{"formula": "rhombohedral Ga4Ca2SO7", "sg": "No. 160", "xc": "DSH", "calculated minimum direct band gap [eV]": 4.372}
{"formula": "ZnSiPSb", "sg": "I212121", "xc": "rev-vdW-DF2", "calculated minimum direct band gap [eV]": 0.459}
{"formula": "monoclinic RuAsTe", "sg": "No. 14", "case": "+3.6% shear strain between [100] and [010]", "xc": "HSE06", "calculated minimum direct band gap [eV]": 1.859, "E_strain [meV atom⁻¹]": 8.709, "shear stress [GPa]": 3.973}
{"formula": "SeO3", "sg": "Pnna", "xc": "PBEsol", "calculated minimum direct band gap [eV]": 0.977}
{"formula": "orthorhombic Mg4PbSe5", "sg": "No. 44", "case": "on the lattice of PbCd4Se5", "xc": "HSE06", "calculated minimum direct band gap [eV]": 2.625}
{"formula": "tetragonal Al2GeTe", "sg": "No. 122", "case": "+1.5% shear strain between [100] and [001]", "xc": "B3LYP+SOC", "calculated minimum direct band gap [eV]": 2.090}
{"formula": "Be2SSe", "sg": "I-42d", "case": "at 10 GPa", "xc": "r2SCAN", "calculated minimum direct band gap [eV]": 3.062}
{"formula": "trigonal AlInAsSb", "sg": "No. 156", "xc": "B3LYP", "calculated minimum direct band gap [eV]": 0.905}
{"formula": "monoclinic Al5P3As2", "sg": "No. 5", "xc": "DD-RSH-CAM", "calculated minimum direct band gap [eV]": 2.712}
{"formula": "monoclinic Mo2SrBaO8", "sg": "No. 6", "xc": "DSH", "calculated minimum direct band gap [eV]": 7.646, "lab value": "Mo2SrBaO8 (alloy, I41/a): band gap 4.71 eV (nanostructure, UV-visible absorption)"}
{"formula": "tetragonal CdAg2SiSe4", "sg": "No. 121", "xc": "B3LYP+SOC", "calculated minimum direct band gap [eV]": 1.476, "shear modulus (VRH average) [GPa]": 16.93, "Hill-averaged Young's modulus [GPa]": 45.11, "elastic tensor component C11 [GPa]": 60.17, "elastic tensor component C12 [GPa]": 38.17, "elastic tensor component C13 [GPa]": 36.64}
{"formula": "monoclinic PdTlRbF3Br", "sg": "No. 6", "case": "+2% biaxial strain in the (001) plane, other dimensions held", "xc": "GW (G₀W₀@HSE06)", "calculated minimum direct band gap [eV]": 4.954}